DFT results

[GW (G0W0@r²SCAN)] MgTe (magnesium telluride) (#160): calculated band gap = 4.2 eV [experiment: MgTe (F-43m): band gap 3.6 eV]
[r²SCAN] calcium magnesium platinum germanide CaMgPt₂Ge₂ (#164): calculated band gap = 0.0 eV
[r²SCAN+U] Cs₂UI₄Br₂ (#2): calculated band gap = 1.4 eV
[r²SCAN] Cr₆C₃N (#146): calculated band gap = 0.0 eV
[r²SCAN] Ti₅Co₆Ni intermetallic (#71): calculated band gap = 0.0 eV
[HSE06] CsLiUSe3 (Cmcm): calculated band gap = 2.6 eV
[HSE06] C17H13BrClNO (P-1): calculated band gap = 3.5 eV
[HSE06] Rh8GeSb2 (Immm): calculated band gap = 0.0 eV
[HSE06] cerium rhodium oxide CeRh₂O₅ (#62): calculated band gap = 2.0 eV
[HSE06] Li6MgO4 (P42/nmc): calculated band gap = 6.3 eV
[r²SCAN] IrSi₃P₂ (#1): calculated band gap = 0.6 eV
[HSE06] sodium magnesium manganese oxide Na₂MgMn₂O₆ (#148): calculated band gap = 3.9 eV
[GW (G0W0@r²SCAN)] Au2S (Pn-3m): calculated band gap = 3.3 eV
[HSE06] Ba3YbRu2O9 (P63/mmc): calculated band gap = 1.4 eV
[r²SCAN] radium palladium oxide RaPdO₂ (#63): calculated band gap = 1.0 eV
[HSE06] CuSn(BO₃)₂ (#2): calculated band gap = 4.0 eV
[HSE06] Pb₃Se₂I₂ (#12): calculated band gap = 1.7 eV
[r²SCAN] Y₄Cu₃Au intermetallic (#25): calculated band gap = 0.0 eV
[r²SCAN+rVV10] C12H7Cl3 (P-1): calculated band gap = 3.2 eV
[r²SCAN+U+rVV10] Cs₂WBr₄F₂ (#139): calculated band gap = 2.2 eV
[HSE06] copper iron bromide Cu₂FeBr₄ (#121): calculated band gap = 2.7 eV
[HSE06] sodium strontium indium bromide NaSrInBr₄ (#74): calculated band gap = 3.5 eV
[HSE06] C14H10Cl2N4 (C2/c): calculated band gap = 3.5 eV
[HSE06] ordered Ga₀.₇₅Al₀.₂₅N (#6): calculated band gap = 3.7 eV [experiment: Ga0.75Al0.25N (alloy): optical gap 4.2 eV (film, nanostructure, 10 K, approximate absorption edge, waveguide layer in GaN quantum dot heterostructure, photoluminescence excitation)]